DFT results

[DFT (LDA)] C15 YbCo2, +1% isotropic strain within the (001) plane (remark: doubtful): strain energy = 0.919 meV/atom, mean biaxial stress (tension positive) = 1.192 GPa
[vdW-DF3-opt1] W2Re2TeSSe6 (Pm) (remark: doubtful: the cell and its end members may not have kept one structure): WReSSe3–WReTeSe3 mixing energy (Pmn21 endmembers as reference) = 3.227 meV/atom
[rVV10] Bi2Se2IBr (Pm), +1.6% [001] uniaxial strain (remark: without LO-TO splitting): top zone-centre optical mode = 165 cm^-1
[hybrid DFT (HSE06)] Ru2GaP (P4/mmm), on the lattice of Ru2AlP: calculated band-gap energy = 0.00 eV
[MACE-MPA-0 (machine-learned potential)] Be2Mg2Se3Te (R3m), +1% [1-100] uniaxial strain: volume = 23.6 Å^3/atom
[DFT-PBEsol] MgCu2SiTe3Se (Cm) (remark: doubtful): average high-frequency dielectric constant = 10.70, mean long-wavelength refractive index = 3.271
[DFT (r2SCAN)] hafnium tantalum zirconium nitride HfTa2Zr3N6 (P-6m2), lattice parameters set to HfTa2Nb3N6 values (remark: doubtful): c-axis resistivity due to electron-phonon scattering at 300 K = 23.38 uOhm cm
[MACE-MPA-0+D3(BJ) (machine-learned potential)] TlIn3H4S4 (P1) (remark: doubtful: it relaxed to a cell whose proportions differ from the given one's by over 8%): bulk modulus B = 15 GPa
[PET-OMat-S (machine-learned potential)] intermetallic CuAl3 (P4/nmm): heat of formation = -0.08 eV/atom
[TPSSh] GaAl5SbAs5 (P3m1), -4.5% biaxial strain in (0001), no Poisson relaxation: calculated band-gap energy = 0.66 eV
[DFT (r2SCAN)] GeSi3 (I-42d), +3% uniaxial strain along [100] (remark: without LO-TO splitting): top zone-centre optical mode = 491 cm^-1 [measured: Si0.75Ge0.25 (diamond-type random alloy, Fd-3m): highest zone-centre phonon = 502 cm⁻¹ (film, 300 K, Raman scattering)]
[DFT (r2SCAN)] CuHg2AlSe2S2 (Fmm2): conduction-band effective mass = 0.07 m₀